Computed values

compound	space group	case	measured	theory	remark	result
ZnHf<sub>2</sub>N	Cmcm	-	-	optB86b-vdW	doubtful: it includes the strain energy of another functional's geometry	heat of formation -1.12 eV atom⁻¹
Ag<sub>2</sub>ScSb	P4/mmm	-	-	PET-OMAD-S (machine-learned potential)	without LO-TO splitting	ω<sub>max</sub>(Γ) 238 cm⁻¹
Pb2Sn2HgS5	Cm	-	-	PET-MAD-S 1.6 (machine-learned potential)	-	heat of formation -0.50 eV atom⁻¹
AgCuCa<sub>10</sub>	I4/mmm	biaxial ε<sub>∥</sub> = +2.4%, (110) plane	-	r²SCAN	-	DOS within ~0.4 eV of E<sub>F</sub> 0.984 states/eV per atom; strain energy per atom 6.192 meV atom⁻¹; mean in-plane normal stress in the tension-positive convention 1.086 GPa
bismuth orthoarsenate (BiAsO<sub>4</sub>)	Pbcn	-	-	PBEsol	-	static dielectric constant 38.4
Ba2ScAsS5O	I4mm	-	-	PBEsol	-	theoretical VBM–CBM gap 0.00 eV
Al<sub>3</sub>Ni<sub>2</sub>Nb	P4/mmm	-	-	PET-OMat-S (machine-learned potential)	-	G<sub>H</sub> 81.64 GPa; Young's modulus (Voigt–Reuss–Hill average) 208.4 GPa; elastic stiffness c11 258.6 GPa; elastic stiffness c12 89.14 GPa; elastic stiffness c13 126.0 GPa; elastic stiffness c33 200.4 GPa
chalcopyrite copper gallium ditelluride	-	uniaxial strain ε = +0.75% along [001]	unstrained CuGaTe2 (chalcopyrite, I-42d): band gap = 1.18 eV	HSE06	-	theoretical minimum vertical band gap 1.322 eV; strain energy per atom 0.236 meV atom⁻¹; stress along the uniaxial loading direction (positive for tension) 0.362 GPa
MgAlIn2	I-4m2	+3% biaxial strain in the (001) plane, other dimensions held	-	HSE06	-	mean in-plane normal stress in the tension-positive convention 3.052 GPa
Y4Al2O	I4/mmm	-	-	HSE06	-	theoretical VBM–CBM gap 0.00 eV
Nb2WC2	R3m	-	-	r2SCAN+SOC	-	DOS within ~0.2 eV of E<sub>F</sub> 0.494 states/eV per atom; direction-averaged Drude plasma frequency 5.905 eV; ω<sub>p</sub> (basal plane) 5.502 eV; c-axis Drude plasma frequency 6.639 eV; product of resistivity and electron mean free path, averaged over directions 8.568 10⁻¹⁶ Ω m²; ρ<sub>0λ</sub> within the basal plane 9.488 10⁻¹⁶ Ω m²
VZr	P4/nmm	-	-	HSE03	-	volume 18.2 Å³ per atom
Pt<sub>5</sub>TiP	P4/mmm	-	-	PET-OMat-S (machine-learned potential)	-	heat of formation -0.70 eV atom⁻¹
RhRuZrAg	F-43m	-	-	HSEsol	-	incompressibility 196 GPa
Li<sub>3</sub>SbSe<sub>2</sub>Te<sub>2</sub>	Cmm2	-	-	LAK	-	theoretical VBM–CBM gap 1.52 eV
Ba2CdO3	Immm	-	-	MACE-MPA-0 (machine-learned potential)	without LO-TO splitting	ω<sub>max</sub>(Γ) 352 cm⁻¹
Al<sub>3</sub>LuO<sub>6</sub>	R3	-	-	mBEEF	-	average electron effective mass 0.42 m_0
SnLaP<sub>2</sub>	P4/mmm	-	-	PBEsol	doubtful	DOS within ~0.4 eV of E<sub>F</sub> 0.460 states/eV per atom
MnFe2Al3	Cmmm	-	-	r²SCAN	-	DOS within ~0.4 eV of E<sub>F</sub> 0.422 states/eV per atom; largest local magnetic moment (spin contribution) 3.158 μB
rock-salt niobium(IV) carbide	-	-	volume = 11.16 Å³/atom (diffraction)	optB88-vdW	-	volume 11.4 Å³ per atom
K<sub>2</sub>Rb<sub>2</sub>CsH<sub>5</sub>	C2/m	-	-	HSE12s+SOC	-	theoretical minimum vertical band gap 3.788 eV
Ni<sub>2</sub>PtMnN	P4/mmm	-	-	PBEsol	-	elastic stiffness c33 389.6 GPa; elastic stiffness c44 82.97 GPa; largest local magnetic moment (spin contribution) 2.665 μB; Voigt-Reuss-Hill Poisson ratio ν<sub>VRH</sub> 0.337; isotropic aggregate V<sub>P</sub> 5.537 km/s; transverse elastic wave velocity in the polycrystal 2.743 km/s
orthorhombic barium dihydride	-	-	-	DD-PBE0	-	theoretical minimum vertical band gap 4.989 eV
kesterite Cu2ZnGeS4	I-4	+3% biaxial strain in the (100) plane, other dimensions held	unstrained Cu2ZnGeS4 (I-4): band gap = 2.11 eV (10 K, optical transmission)	HSE06	-	theoretical minimum vertical band gap 1.795 eV; strain energy per atom 16.80 meV atom⁻¹; mean in-plane normal stress in the tension-positive convention 4.398 GPa